{"formula": "tetragonal MnHg11Mg4Se16", "sg": "No. 121", "xc": "r²SCAN+rVV10", "incompressibility [GPa]": 52}
{"formula": "LiSi2N3", "sg": "Cmc21", "xc": "r2SCAN", "incompressibility [GPa]": 169}
{"formula": "K2B2S7", "sg": "C2/c", "xc": "r²SCAN+rVV10", "incompressibility [GPa]": 24}
{"formula": "triclinic ordered GeTe0.875S0.125", "sg": "No. 2", "xc": "r²SCAN+D4", "incompressibility [GPa]": 23}
{"formula": "BaPdSi", "sg": "P213", "xc": "r2SCAN", "incompressibility [GPa]": 68}
{"formula": "tetragonal Zr2P3S", "sg": "No. 99", "xc": "r2SCAN", "incompressibility [GPa]": 134}
{"formula": "Li6CdPb", "sg": "R-3m", "xc": "r²SCAN+rVV10", "incompressibility [GPa]": 26}
{"formula": "tetragonal Sn16Zn15AgSb32", "sg": "No. 81", "xc": "PBEsol", "incompressibility [GPa]": 47}
{"formula": "monoclinic In2Te5", "sg": "No. 12", "xc": "r²SCAN+rVV10", "incompressibility [GPa]": 20}
{"formula": "A15 V3Sb", "xc": "r2SCAN", "incompressibility [GPa]": 188}
{"formula": "cubic OsNbTa2", "sg": "No. 225", "xc": "r2SCAN", "incompressibility [GPa]": 254}
{"formula": "cubic Tc2WZr", "sg": "No. 225", "xc": "r2SCAN", "incompressibility [GPa]": 251}
{"formula": "orthorhombic WNb4Se10", "sg": "No. 63", "xc": "r²SCAN+rVV10", "incompressibility [GPa]": 46}
{"formula": "tetragonal Ir2Ti", "sg": "No. 141", "xc": "r2SCAN", "incompressibility [GPa]": 286}
{"formula": "Ti3Ge", "sg": "I-4", "xc": "r²SCAN+rVV10", "incompressibility [GPa]": 131}
{"formula": "rhombohedral ordered Hg0.2Zn0.8S", "sg": "No. 160", "xc": "r²SCAN+rVV10", "incompressibility [GPa]": 76}
{"formula": "ScInS3", "sg": "I41md", "xc": "r2SCAN", "incompressibility [GPa]": 59}
{"formula": "hexagonal Zr4AlN3", "sg": "No. 194", "xc": "r²SCAN+rVV10", "incompressibility [GPa]": 193}
{"formula": "orthorhombic Ga2ZnLi6", "sg": "No. 63", "xc": "r2SCAN", "incompressibility [GPa]": 33}
{"formula": "cubic SrBa2SeO6", "sg": "No. 225", "xc": "r2SCAN", "incompressibility [GPa]": 116}
{"formula": "triclinic Mo8CdEu4Cs3O32", "sg": "No. 1", "xc": "r2SCAN", "incompressibility [GPa]": 38}
{"formula": "hexagonal Ga2Mo2C", "sg": "No. 194", "xc": "r2SCAN", "incompressibility [GPa]": 166, "lab value": "bulk modulus 139 GPa (synchrotron X-ray diffraction in a diamond anvil cell)"}
{"formula": "Cs2NaGdI6", "sg": "Fm-3m", "xc": "r2SCAN", "incompressibility [GPa]": 14}
{"formula": "D022 NbPd3", "sg": "I4/mmm", "xc": "LDA", "incompressibility [GPa]": 247}
{"formula": "tetragonal BiZnBaAs", "sg": "No. 139", "xc": "r2SCAN", "incompressibility [GPa]": 44}
{"formula": "V4Ni2N", "sg": "Fd-3m", "xc": "r2SCAN", "incompressibility [GPa]": 232}
{"formula": "hexagonal CuK4CsAs2", "sg": "No. 194", "xc": "r²SCAN+rVV10", "incompressibility [GPa]": 19}
{"formula": "L11 CuNi", "sg": "No. 166", "xc": "r²SCAN+rVV10", "incompressibility [GPa]": 202}
{"formula": "cubic Co21Ge2B6", "sg": "No. 225", "xc": "r2SCAN", "incompressibility [GPa]": 239}
{"formula": "weberite-type U2Ba2O7", "xc": "r2SCAN", "incompressibility [GPa]": 112}
{"formula": "PtAg5", "sg": "C2/m", "xc": "r2SCAN", "incompressibility [GPa]": 125}
{"formula": "tetragonal CdTl2SiTe4", "sg": "No. 121", "xc": "r²SCAN+rVV10", "incompressibility [GPa]": 28}